DFT results

Calculations on alpha-NiS (ε_biax = -1% in the (0001) plane) with DFT-PBEsol yield a computed band gap of 0.00 eV. When unstrained NiS (hexagonal NiAs-type, low-temperature phase, P63/mmc) is measured, the band gap is 0.15 eV (single crystal, optical reflectivity).
With RPBE, we obtain for Ti₈C₅ (R3̄m) (ε_biax = -3.6% in the (0001) plane, all other strains zero) a computed band gap of 0.00 eV.
Calculations on FeMoPSb (Pm) with DFT-PBE yield a volume of 15.7 Å³ per atom.
Calculations on CaGa₂ (P6₃/mmc) with DFT-PBEsol yield a density of states within about 0.4 eV of the Fermi level of 0.151 states/eV per atom and a highest zone-centre vibration of the computed cell of 238.5 cm⁻¹.
With PW91, we obtain for lonsdaleite Si (+0.5% uniaxial strain parallel to [11̄00]) a volume of 20.5 Å³ per atom. When unstrained Si (Fd-3m) is measured, the volume is 20.02 Å³/atom (298 K, diffraction).
With DFT-PBEsol, we obtain for YScInN₃ (P3m1) a static dielectric constant of 45.4.
With DFT (LDA), we obtain for Ge₄SeS₃ (Pm) a hole mass (harmonic mean over directions) of 0.441 m_e.
With DFT-PBE, we obtain for MgCd3Se4 (Amm2) (-3% uniaxial strain along [100]) a longest distance from Cd to its first shell of neighbours of 2.687 Å and a mean transverse strain of 1.005 %.